Simulation summary

According to DFT (PBEsol), the gallium germanide Ga2Ge (space group I4/mcm) has a theoretical band gap of 0.0 eV.
At the DFT (PBEsol) level, the Mo-Pt compound MoPt (space group Pmma) (+2.25% biaxial strain in the (010) plane) shows an electron-phonon coupling constant λ of 0.563 and an electron mean free path λ (300 K) of 5.255 nm.
At the DFT (PBEsol) level, cubic perovskite CsCaF3 (space group Pm-3m) shows a compression modulus of 53 GPa. When it is measured, the bulk modulus is 50.9 GPa (from measured elastic constants).
At the PET-OMAD-S (machine-learned potential) level, calcite-type CdCO3 shows a C44 of 35.91 GPa, a Γ-point frequency of the computational cell's topmost phonon branch of 1378 cm-1, an isotropic Poisson ratio (VRH) of 0.341, a longitudinal sound speed in the polycrystalline material of 5.431 km/s, an aggregate shear-wave velocity VS of 2.667 km/s and a Debye temperature from elastic wave velocities of 395.8 K.
At the PBE0 level, rock-salt CaSe (space group Fm-3m) (-3% biaxial strain in the (001) plane, other dimensions held) shows a theoretical band gap of 3.4 eV. As measured, unstrained CaSe (NaCl structure, Fm-3m) has a band gap of 3.85 eV (2 K, indirect, X-Gamma).
At the DFT (PBEsol) level, ordered Mg0.5Zn0.5Te (space group P-4m2) (+0.5% biaxial strain in the (001) plane) shows a lattice parameter a of 4.424 Å, a lattice parameter c of 6.281 Å, a theoretical density of 4.658 g/cm^3, a mean nearest-neighbour (NN) spacing of 2.684 Å, a shortest bond length from Te to its first coordination sphere of 2.654 Å and a maximum distance from Te to its first-shell neighbors of 2.774 Å.
According to revPBE, TaSiC2 (space group P-4m2) has a density of electronic states g(E) within roughly 0.2 eV on either side of the Fermi level of 0.512 states/eV per atom and a mean Fermi speed of 4.025 10⁵ m/s.
At the PET-MAD-S 1.6 (machine-learned potential) level, Al2PAs (space group P-4m2) (+2% biaxial strain in the (001) plane, other dimensions held) shows an E(ε) − E(0) of 8.577 meV/atom and a mean biaxial stress (tension positive) of 3.048 GPa.